Computed values

Formula & Space group & experiment & Theory & Average volume per atom [Å³/atom] \\
\hline
matlockite-type PbFBr & - & volume = 22.10 Å³/atom (diffraction) & LDA & 21.0 \\
ordered Ca$_{0.5}$Sr$_{0.5}$RuO$_3$ & Imm2, no. 44 & - & SevenNet-l3i5 (machine-learned potential) & 12.2 \\